Calculated properties

sodium hydrogen selenate (NaHSeO4) (P21/c) by SevenNet-0+D3(BJ) (machine-learned potential) -> atomic volume 13.0 Å³/atom [measured: volume = 13.01 Å³/atom (diffraction)]
NbTi4CrN6 (P-3m1), -1% uniaxial deformation along [0001] by DFT-PBEsol -> atomic volume 9.3 Å³/atom
Al3AsSb2 (P3m1) by r2SCAN+D3(BJ)-ATM -> atomic volume 26.9 Å³/atom
MnFe2Co9 (P4/mmm) by DFT-PBEsol -> magnetic moment 1.77 μ_B/atom
In3Au3Co2 (P3m1), +1.5% uniaxial deformation along [0001] by rVV10 -> density of states within about 0.2 eV of the Fermi energy 0.653 states/eV per atom, electron spin polarization in an energy window around EF -29.10 %, maximum local spin moment 1.766 μ_B, uniaxial stress (tension positive) 0.152 GPa
AlGa2As3 (R3) by PET-OMat-S (machine-learned potential) -> GH 38.81 GPa, polycrystalline Young's modulus (Hill) 96.23 GPa, elastic stiffness c11 117.8 GPa, elastic stiffness c12 40.98 GPa, elastic stiffness c13 25.24 GPa, elastic stiffness c33 136.1 GPa
Ba4Zr3SnO12 (P4/mmm), -2% biaxial strain in the (001) plane by rigid-ion Morse (force field) -> atomic volume 14.2 Å³/atom
PdIrFe2 (P4/mmm), biaxially strained by -0.8% in the (001) plane by DFT-PBE -> magnetic moment 0.00 μ_B/atom
AlYSc2N4 (Cm) by DFT-PBEsol -> D_calc 4.778 g/cm³, mean nearest-neighbour distance 2.141 Å, unit cell dimension a 10.44 Å, lattice parameter b 3.150 Å, cell parameter along the c axis 5.595 Å, lattice angle β of the conventional cell 98.62 °
SnGeS2 (Pm) by DFT-PBEsol -> harmonic mean of the directional hole effective masses 0.245 m0, GH 26.24 GPa, polycrystalline Young's modulus (Hill) 65.97 GPa, VRH Poisson's ratio 0.257, vL (polycrystal) 4.007 km/s
ScCu2InO4 (P-3m1), +1% biaxial strain in the (0001) plane by DFT-PBEsol -> (0001) out-of-plane strain -0.592 %
Ga8NiLu2 (P4/mmm) by DFT-PBE -> heat of formation -0.46 eV per atom
AlB2-type ScB2 (P6/mmm), at 12 GPa by DFT-PBE -> ab-plane ρ × λ 9.046 10⁻¹⁶ Ω m², out-of-plane (c-axis) ρλ product 11.13 10⁻¹⁶ Ω m²
Al3PAsSb (P3m1) by DFT-PBE (remark: doubtful) -> ε(0) 12.1
WZrSe4 (P-6m2) by PBE+D3(BJ) (remark: doubtful) -> density of states within about 0.2 eV of the Fermi energy 0.205 states/eV per atom
SnGeSi6 (R3m), under 2 GPa pressure by GFN1-xTB (tight binding) -> computed Eg 0.00 eV
Nb2TiZr3N6 (Pm), +1% uniaxial deformation along [100] by PET-OMAD-S (machine-learned potential) -> atomic volume 11.0 Å³/atom
Zr2CN (Pnma) by DFT (LDA) (remark: doubtful: it includes the strain energy of another functional's geometry) -> E − E(Pm ordering) 9.340 meV per atom
cadmium germanium phosphide (CdGeP2) (R3m), in the PbGeP2 lattice by PBE+D3(BJ) -> mean nearest-neighbour distance 2.364 Å, mean Cd-site bond distance (CN = 3) 2.404 Å
iron monoaluminide (FeAl) (Pm-3m), biaxially strained by +0.8% in the (001) plane by EAM (force field) -> energy relative to the unstrained structure 0.442 meV per atom, mean in-plane stress σ∥ (positive = tensile) 0.644 GPa
Ga4TeSeS2 (P3m1) by DFT (LDA) -> elastic stiffness c33 33.13 GPa, elastic stiffness c44 9.29 GPa
InGa2SbAs2 (P3m1) by vdW-DF-C09 -> GH 28.01 GPa, polycrystalline Young's modulus (Hill) 71.38 GPa, elastic stiffness c11 92.92 GPa, elastic stiffness c12 32.66 GPa, elastic stiffness c13 28.46 GPa, elastic stiffness c33 109.7 GPa
AlGaPSb (Pmm2) by WC (remark: doubtful: the gap is so narrow that the bands may be inverted) -> average electron effective mass 0.15 m0
TiMo2N3 (P-6m2) by PET-OMat-S (machine-learned potential) -> heat of formation -0.86 eV per atom
SiGe (Pmma) by Tersoff (force field) -> atomic volume 21.3 Å³/atom
rutile stannic oxide by optB88-vdW -> atomic volume 12.7 Å³/atom [measured: volume = 11.92 Å³/atom (diffraction)]
h-scandium mononitride (P63/mmc), -1% uniaxial deformation along [0001] by revPBE+D3(BJ)-ATM (remark: without LO-TO splitting) -> top zone-centre optical mode 518 cm⁻¹ [measured: ScN (Fm-3m): highest zone-centre phonon = 340.7 cm⁻¹ (film, spectroscopic ellipsometry)]
Nb5Mn5Si6 (P31m) by DFT-PBE -> unit cell dimension a 7.237 Å, cell parameter along the c axis 5.063 Å, D_calc 6.563 g/cm³, mean nearest-neighbour distance 2.476 Å
TiSiO4 (Cmmm) by DFT-PBE -> heat of formation -2.78 eV per atom
ZnCd3S3Se (Pm), +0.75% uniaxial deformation along [010] by PET-MAD-S 1.6 (machine-learned potential) -> energy relative to the unstrained structure 0.232 meV per atom, uniaxial stress (tension positive) 0.402 GPa
ZnSn2O3 (C2/m) by DFT (r2SCAN) -> atomic volume 16.2 Å³/atom
MoCo2Al (Fm-3m) by DFT (r2SCAN) -> magnetic moment 0.74 μ_B/atom